formula; space group; system; measured; method; remark; formation enthalpy [eV per atom]
InGaNSb; R3m; -; -; GGA-PBEsol; -; 0.10
NaSi; C2/c; -; -; vdW-DF-cx; -; -0.02
orthorhombic SnPbSSe; Pmc21, orthorhombic; -; -; r2SCAN+rVV10; -; -0.61
CoFePt6; I4/mmm; -; -; GGA-PBEsol; -; -0.12
Co2NiGe; Fm-3m; -; -; GGA-PBEsol; -; -0.13
orthorhombic HfNb3O8; Cmmm, orthorhombic; -; -; GGA-PBE; doubtful: it includes the strain energy of another functional's geometry; -2.69
tetragonal Au2In2SnSb; P-4m2, tetragonal; -; -; RPBE; -; -0.08
monoclinic Hf3GeSi2N8; Pm, monoclinic; -; -; PET-OMAD-S (machine-learned potential); -; -1.06
tetragonal Fe7CoPdNi5; P4mm, tetragonal; -; -; vdW-DF-C09; doubtful: it includes the strain energy of another functional's geometry; -0.02
hexagonal MgSnS2; P-6m2, hexagonal; -; -; rev-vdW-DF2; -; -0.81
MoSiC2; P3m1; -; -; GGA-PBEsol; -; 0.22
tetragonal HfZrZn6; I4mm, tetragonal; -; -; GGA-PBEsol; -; -0.20
orthorhombic InVO4; Cmmm, orthorhombic; -; -; GGA-PBEsol; -; -1.93
tetragonal Pd4S; P-421c, tetragonal; -; formation enthalpy = -68 kJ/mol (298 K, thermochemical tables); PET-OMat-S (machine-learned potential); -; -0.18
hexagonal Sn2SSe3; P-6m2, hexagonal; -; -; LDA; doubtful: it includes the strain energy of another functional's geometry; -0.17
SnGeSi2O8; Pm; -; -; GGA-PBE; -; -2.00
monoclinic TiZr2TaSe8; C2/m, monoclinic; -; -; PBE+D3(BJ); -; -1.13
tetragonal Sr2HfSnO6; P4/mmm, tetragonal; started as P4/mmm; -; r²SCAN; doubtful: it includes the strain energy of another functional's geometry; -3.04
cubic Sr7CaSn8O24; Pm-3m, cubic; -; -; GGA-PBE; -; -2.16
rhombohedral In2GaAlS6; R3, rhombohedral; R3 order with 50% unlike pairs; -; r2SCAN+rVV10; doubtful: it includes the strain energy of another functional's geometry; -0.90
Zn3GeSe4; -; sheet; -; SevenNet-0 (machine-learned potential); -; -0.23
tetragonal SrPbTi2O6; I-42m, tetragonal; -; -; SevenNet-l3i5 (machine-learned potential); -; -2.72
monoclinic Ta3WC4; C2/m, monoclinic; C2/m order with 46% unlike pairs; -; r²SCAN; -; -0.49
tetragonal RuCoNi; I4mm, tetragonal; -; -; MACE-MPA-0 (machine-learned potential); -; 0.14